{"compound": "intermetallic CaGaIn", "space_group": "P6₃/mmc, hexagonal", "method": "DFT-PBEsol", "volume per atom [Å³/atom]": 23.4}
{"compound": "Ge₄PSc₈", "space_group": "R-3m, rhombohedral", "system": "P = 5 GPa", "method": "DFT-PBEsol", "volume per atom [Å³/atom]": 19.9}
{"compound": "RbCuC2", "space_group": "P42/mmc", "method": "DFT (LDA)", "volume per atom [Å³/atom]": 22.8, "lab value": "volume = 25.13 Å³/atom (diffraction)"}
{"compound": "lithium calcium lutetium fluoride LiCaLuF₆", "space_group": "P3, trigonal", "method": "PET-MAD-S 1.6 (machine-learned potential)", "volume per atom [Å³/atom]": 11.1}
{"compound": "chromium silicide Cr₇Si", "space_group": "Pm-3, cubic", "method": "DFT (LDA)", "volume per atom [Å³/atom]": 11.0}
{"compound": "intermetallic Sc₂PdGa₂", "space_group": "P4/mbm, tetragonal", "method": "DFT-r2SCAN", "volume per atom [Å³/atom]": 18.0}
{"compound": "TaNbSe", "space_group": "P4mm", "method": "HSE06+D3(BJ)", "volume per atom [Å³/atom]": 17.3}
{"compound": "Ba₂HfOS₃", "space_group": "Immm, orthorhombic", "method": "DFT-PBEsol", "volume per atom [Å³/atom]": 23.6}